With PBE, we obtain for orthorhombic IrTiSi2 [Pmn21] an energy of formation of -0.59 eV per atom.

Calculations on trigonal Ni2Co4Fe3Ge3 [P-3m1] with PET-OMat-S (machine-learned potential) yield a volume of 11.8 Å³ per atom.

Calculations on Ag3Sn [P-6m2] (at 7.5 GPa) with LDA yield a change in volume of -5.906 %.

Calculations on orthorhombic ZnSnCd2O4 [Amm2] (P = 6 GPa) with PBEsol+D3(BJ) yield a calculated band gap of 0.00 eV.

With LDA, we obtain for black As a bulk modulus of 40 GPa. Measurements on As (R-3m) find a bulk modulus of 41.2 GPa (single crystal, single-crystal X-ray diffraction in helium at room temperature).

With SevenNet-l3i5 (machine-learned potential), we obtain for GeC3O8 [C2] an energy of formation of -1.01 eV per atom.

With SevenNet-0 (machine-learned potential), we obtain for rhombohedral TiMg2SiO6 [R3] (remark: without LO-TO splitting) a top optical phonon of 715 cm⁻¹.

Calculations on TaVS5 [Pm] (at 1.5 GPa) with PBEsol yield a volume of 19.4 Å³ per atom.